First-principles data

formula & symmetry & system & functional & result & experiment \\
\hline
Li2CrBr4 & C2/m & -0.8% equibiaxial strain in (010) & vdW-DF-C09 & largest spin moment on one atom 3.692 μB & - \\
LaOsSbO6 & P312 & - & PBE0 & largest spin moment on one atom 1.659 μB & - \\
Na3Mn2BiO6 & C2/m & at p = 10 GPa & DFT (PBEsol) & largest spin moment on one atom 3.414 μB & - \\
LiNbO3-type TiMnO3 & - & -2.4% equibiaxial strain in (0001) & DFT (r2SCAN) & largest spin moment on one atom 4.375 μB; mean in-plane stress, positive in tension -8.607 GPa & unstrained TiMnO3 (R3c): ordered moment = 3.9 μB (for Mn, at 2 K, by neutron diffraction) \\